Computed values

Hf3ZrO8 in P-4m2, -2.25% biaxial strain in the (100) plane, other dimensions held | PBE0-1/3 | calculated E_g 7.55 eV
ZnGa2GeN4 in Pm, No. 6, cell parameters taken from ZnAl2GeN4 | LC-ωPBE | calculated E_g 8.02 eV; vs experimental value: unstrained ZnGa2GeN4 (alloy, P63mc): band gap 3.02 eV
Ba3Lu4O9 in R32, +1.8% shear strain between [11-20] and [1-100] | HSE | calculated E_g 4.70 eV; vs experimental value: unstrained Ba3Lu4O9 (R3): band gap 5.64 eV (powder, diffuse reflectance)
RbGaH4 in F-43m, No. 216, biaxially strained by +1% in the (111) plane | PBE0 | calculated E_g 6.61 eV